Calculated properties

r2SCAN gives monoclinic HgIr(PO4)2 in C2/m, monoclinic an electrons per atom (filled shells, Hg 5d) of 9.8, a band centre from the Fermi level (filled shells, Hg 5d) of -6.16 eV, an electrons per atom (filled shells, Ir 5d) of 6.7, a band centre from the Fermi level (filled shells, Ir 5d) of -3.34 eV, an electrons per atom (filled shells, P 3p) of 1.0 and a band centre from the Fermi level (filled shells, P 3p) of -6.80 eV.
r2SCAN predicts that orthorhombic Tm2RuB6 in Pbam, orthorhombic has a colour CIELAB (L*) of 75, a colour CIELAB (a*) of 0.00, a colour CIELAB (b*) of 2 and a colour CIELAB (C*) of 2.
r2SCAN+rVV10 gives Na3Ba2PaSe6 in C2/m a field gradient Vzz (Ba) of 5.32 ×10²¹ V/m², a field gradient's asymmetry (Ba) of 0.36, a quadrupole coupling size (Ba) of 30.4 MHz, a highest NQR line (Ba) of 15.5 MHz, a field gradient Vzz (Pa) of -5.41 ×10²¹ V/m² and a field gradient's asymmetry (Pa) of 0.33.
r2SCAN predicts that Sc6FeBi2 in P-62m has a reflectance (450 nm) of 42 %, a reflectance (550 nm) of 43 %, a reflectance (633 nm) of 46 % and a reflectance (650 nm) of 47 %.
r2SCAN gives Hf2ZrIrAu2Ga3 in Amm2 a colour CIELAB (L*) of 75, a colour CIELAB (a*) of -2, a colour CIELAB (b*) of 2 and a colour CIELAB (C*) of 3.
r2SCAN+rVV10 predicts that orthorhombic RbCuMgTe2 in Cmme, orthorhombic has a calculated least direct gap with spin-orbit coupling of 2.31 eV.
r2SCAN gives monoclinic AgAuF3 in P21/c, monoclinic a r2SCAN gap without the coupling of 1.02 eV.
r2SCAN shifted to the HSE06 gap predicts that rhombohedral KIrS2 in R-3m, rhombohedral has a calculated onset above band gap of 0.19 eV, an onset of direct absorption at 10 per μm of 2.99 eV, a direct absorption at 589 nm of 0.00 per μm and an efficiency of an ideal solar cell 0.5 μm thick by direct absorption of 10.9 %.
r2SCAN predicts that alpha-Th2Fe7 in P63/mmc has a volume of 16.0 Å³/atom. Experimentally, it has a volume of 16.08 Å³/atom (diffraction).
r2SCAN+rVV10 gives triclinic C16H13FO2S in P-1, triclinic a distance to the next valence band of 0.11 eV.
r2SCAN+rVV10 predicts that hexagonal WMoTe3Se in P-6m2, hexagonal has an electron density of states mass of 1.2 m_e, an effective density of conduction states at 300 K of 3.3e+19 per cm³, a distance to the next conduction band of 0.93 eV, a hole mass of 0.79 m_e, a hole density of states mass of 1.3 m_e and an effective density of valence states at 300 K of 3.5e+19 per cm³.
r2SCAN predicts that MnAg4Au3 in C2/m has a mean Bader basin volume (Mn) of 12.8 Å³, a mean Bader basin volume (Ag) of 16.7 Å³ and a mean Bader basin volume (Au) of 19.3 Å³.
r2SCAN predicts that rhombohedral FePd2Ag in R-3m, rhombohedral has a volume of 14.9 Å³/atom.
r2SCAN predicts that orthorhombic YbPdIn2 in Cmcm, orthorhombic (remark: metallic, and in good metals electrons carry most of the heat) has a bulk over shear modulus of 2.57, a longitudinal sound speed of 3.46 km/s, a transverse sound speed of 1.75 km/s, a mean sound speed of 1.97 km/s, a Debye temperature of 208 K and a minimum lattice thermal conductivity of 0.49 W/(m K).
r2SCAN predicts that La6FeGa2 in P-62m has a mean Bader charge (La) of 0.85 e, a mean Bader charge (Fe) of -1.59 e and a mean Bader charge (Ga) of -1.76 e.
r2SCAN+rVV10 predicts that monoclinic RbPb2BiCl8 in P2/m, monoclinic has a hole mass (at 21° from the normal to the ab plane) of 0.85 m_e, a hole mass (along b) of 1.1 m_e and a hole mass (at 21° from a) of 1.2 m_e.
r2SCAN gives orthorhombic ErPdGa in Pnma, orthorhombic a shear modulus of 28.1 GPa, a Young's modulus of 77.5 GPa, a Poisson ratio of 0.38, a density of 10 g/cm³, a hydrostatic bulk modulus of 107 GPa and a universal anisotropy index of 1.3.
r2SCAN+rVV10 shifted to the HSE06 gap gives tetragonal Cs2OsO2Br4 in I4/mmm, tetragonal a refractive index at 589 nm (across c) of 1.99 and a refractive index at 589 nm (along c) of 2.08.
r2SCAN+SOC predicts that rhombohedral BaGe(SO4)2 in R-3m, rhombohedral has a valence spin splitting of 0.00 meV, a valence spin splitting coefficient α of 0.00 eV Å, a conduction spin splitting of 0.00 meV and a conduction spin splitting coefficient α of 0.00 eV Å.
r2SCAN+rVV10 predicts that monoclinic SrSb2O4 in C2/m, monoclinic has a mean Bader charge (Sr) of 1.64 e, a mean Bader charge (Sb) of 1.87 e and a mean Bader charge (O) of -1.35 e.
r2SCAN predicts that monoclinic Pd5In in C2/m, monoclinic has a nearest neighbours (Pd–Pd) of 2.78 Å and a nearest neighbours (Pd–In) of 2.81 Å.
r2SCAN+U predicts that triclinic BaCaCo2Fe2O7 in P1, triclinic has a hole mass (along a) of 5.2 m_e.
r2SCAN predicts that orthorhombic Li2BaSbH in Cmcm, orthorhombic has an electrons per atom (filled shells, H 1s) of 1.6 and a band centre from the valence band top (filled shells, H 1s) of -3.68 eV.
r2SCAN predicts that monoclinic Na4MgH6 in Cc, monoclinic has an electrons per atom (filled shells, H 1s) of 1.6 and a band centre from the valence band top (filled shells, H 1s) of -1.41 eV.
r2SCAN+U gives MoP2O7 in P21/c a shear modulus of 34.9 GPa, a Young's modulus of 91.8 GPa, a Poisson ratio of 0.31, a density of 3.30 g/cm³, a hydrostatic bulk modulus of 80.6 GPa and a universal anisotropy index of 3.8.
r2SCAN shifted to the HSE06 gap gives monoclinic AgIn(SO4)2 in C2/m, monoclinic a refractive index at 589 nm (along b) of 1.67, a refractive index at 589 nm (at 29° from a) of 1.67 and a refractive index at 589 nm (at 29° from c) of 1.70.
r2SCAN+U predicts that rhombohedral ZnNiO2 in R-3m, rhombohedral has a nearest neighbours (Ni–O) of 2.10 Å and a nearest neighbours (Zn–O) of 2.12 Å.
r2SCAN gives monoclinic Sr2CuF8 in C2/m, monoclinic a formation energy of -2.85 eV/atom.
r2SCAN predicts that tetragonal Y2MnCu3Ga4 in P-4m2, tetragonal has a plasma frequency of 4.39 eV, a rms Fermi velocity of 5.49 ×10⁵ m/s, a resistivity times mean free path of 15.0 ×10⁻¹⁶ Ω m², a lowest plasma frequency of 1.93 eV, a highest plasma frequency of 5.20 eV and a resistivity times mean free path along best axis of 10.9 ×10⁻¹⁶ Ω m².
r2SCAN predicts that orthorhombic LaMgPtAl in Cmc21, orthorhombic has an interband ε2 (0.5 eV) of 70, an interband ε2 (0.75 eV) of 47, an interband ε2 (1 eV) of 29, an interband ε2 (1.25 eV) of 23, an interband ε2 (1.5 eV) of 23 and an interband ε2 (2 eV) of 21.
r2SCAN predicts that orthorhombic Y3ScGa2 in Ibam, orthorhombic has a magnetisation of 0.18 T and a spin polarisation at Fermi level of 69 %.
r2SCAN+rVV10 predicts that Ra3In2Bi4 in C2/m has a formation energy of -0.74 eV/atom.